DFT results

r²SCAN+rVV10 predicts that HgSi$_{2}$O$_{4}$Cl$_{2}$ (#11) has an energy of formation of -2.26 eV per atom.
PBE predicts that LaUO$_{4}$ (#15) has an energy of formation of -3.40 eV per atom.
r²SCAN+rVV10 predicts that BaLa$_{2}$W$_{2}$O$_{3}$N$_{4}$ (#139) has an energy of formation of -2.04 eV per atom.
r²SCAN+U gives Ba$_{2}$Co$_{3}$O$_{8}$ (#2) an energy of formation of -1.62 eV per atom.
HSE06 predicts that K$_{4}$PtO$_{2}$ (#166) has an energy of formation of -0.82 eV per atom.
r²SCAN+rVV10 predicts that Cs$_{3}$BaBr$_{5}$ (#15) has an energy of formation of -2.17 eV per atom.
r²SCAN+U predicts that V$_{3}$Tc$_{2}$F$_{15}$ (#5) has an energy of formation of -2.79 eV per atom.
r²SCAN+rVV10 gives Cd$_{4}$I$_{5}$Cl (#156) an energy of formation of -0.71 eV per atom.
r²SCAN+rVV10 predicts that KNiCl3 (Imma) has an energy of formation of -1.58 eV per atom.
PBE gives CdV2O4 (Fd-3m) an energy of formation of -1.89 eV per atom.
r2SCAN predicts that TiVMn (#99) has an energy of formation of -0.09 eV per atom.
r²SCAN+rVV10 gives (ClO2F)4(Cl2) (P-1) an energy of formation of -0.29 eV per atom.
r2SCAN gives ZrFePo (#216) an energy of formation of -0.08 eV per atom.
r2SCAN gives Co$_{2}$RhPt$_{2}$ (#107) an energy of formation of -0.10 eV per atom.
r2SCAN gives Ba$_{2}$Mg$_{15}$Al$_{2}$ (#166) an energy of formation of -0.06 eV per atom.
PBE gives B2 IrAl an energy of formation of -0.93 eV per atom. In the lab, IrAl (Pm-3m) shows a formation enthalpy of -185 kJ/mol (give or take 0.018, by direct synthesis calorimetry).
r2SCAN gives Na$_{5}$OsO$_{6}$ (#12) an energy of formation of -1.62 eV per atom.
r2SCAN predicts that AcCuSe$_{2}$ (#14) has an energy of formation of -1.54 eV per atom.
PBE predicts that Mn$_{4}$Al$_{11}$ (#2) has an energy of formation of -0.26 eV per atom. As measured, it has a formation enthalpy of -318.1 kJ/mol.
r²SCAN+rVV10 gives Ca$_{2}$CdP$_{2}$ (#36) an energy of formation of -1.09 eV per atom.
r²SCANh predicts that Cs2ZnSiO4 (Fmm2) has an energy of formation of -2.28 eV per atom.
PBE gives Mg3Ni2Sb (Fmm2) an energy of formation of -0.23 eV per atom.
r2SCAN gives Ho$_{2}$Hg (#62) an energy of formation of -0.48 eV per atom.
HSEsol predicts that TlTaSe$_{3}$ (#36) has an energy of formation of -0.69 eV per atom.